Simulation summary

When AuAgSn (P4/nmm) is calculated with MS0, the volume is 19.6 Å³/atom.
We ran r²SCAN on Mg3CdO4 (R-3m) and found that its volume is 10.2 Å³/atom.
We ran PBEsol on La₂O₂S (lanthanum oxysulfide) (I4/mmm) and found that its volume is 19.0 Å³/atom. When La2O2S (P-3m1) is measured, the volume is 19.70 Å³/atom (diffraction).
When SnTi₂Se₆ (R-3) is calculated with rev-vdW-DF2, the volume is 23.8 Å³/atom.
When Mn₈B₃C (P422) is calculated with r²SCAN, the volume is 8.5 Å³/atom.
We ran HSE06 on Ba₂LaTaO₆ (C2/m) (at 5 gigapascals) and found that its volume is 15.5 Å³/atom.
When Au₂AgNiIn₂ (C2) (+3% equibiaxial strain in (010)) is calculated with PBEsol, the volume is 18.2 Å³/atom.
When AlVO₄ (aluminum orthovanadate) (F-43m) is calculated with PET-OMat-S+D3(BJ) (machine-learned potential), the volume is 21.6 Å³/atom.
When Ag2Cu2TiTe4 (I-42m) (+1.5% biaxial strain in the (001) plane) is calculated with PET-MAD-S 1.6 (machine-learned potential), the volume is 27.1 Å³/atom.
We ran r²SCAN+D3(BJ) on CB₄Cl₆O (R3m) and found that its volume is 21.3 Å³/atom. In the lab, it shows a volume of 22.69 Å³/atom (292 K, diffraction).
When Na₃InP₂ (Ibam) is calculated with PBEsol, the volume is 24.4 Å³/atom. As measured, Na3InP2 (P21/c) has a volume of 22.15 Å³/atom (diffraction).
We ran PET-OMAD-S (machine-learned potential) on PbZnSe2 (Pmn21) and found that its volume is 26.7 Å³/atom.
When Li₂Cd₂PBi (R3m) is calculated with PBEsol, the volume is 22.2 Å³/atom.
When ScZr₂HgN (P4/mmm) is calculated with HSE06, the volume is 17.6 Å³/atom.
We ran r²SCAN on NaTe (P63/mmc) and found that its volume is 32.1 Å³/atom.
When Zn₄SSeTe₂ (Cm) (uniaxial strain ∥ [010]: -3%) is calculated with PBEsol, the volume is 23.9 Å³/atom.
We ran LDA on InB₅Sb₆ (P3m1) and found that its volume is 19.9 Å³/atom.
We ran MACE-MPA-0 (machine-learned potential) on CaAl₂Se₄ (Cccm) and found that its volume is 26.1 Å³/atom.
When LaPdGe₂Si (I4mm) is calculated with r²SCAN, the volume is 19.6 Å³/atom.
When Cu₂ZnGeTe₃S (Cm) is calculated with r²SCAN, the volume is 24.8 Å³/atom.
When CuGaAl (P4/nmm) is calculated with mBEEF, the volume is 15.7 Å³/atom.
When LaPdGa2Al4 (P4/mmm) is calculated with mBEEF, the volume is 18.8 Å³/atom.
When Cs₂SrMgBi₂ (P-4m2) is calculated with PBEsol, the volume is 42.5 Å³/atom.
When Hg₂Mg₂Se₃Te (P-4m2) (+1.6% equibiaxial strain in (100)) is calculated with PBEsol, the volume is 29.3 Å³/atom.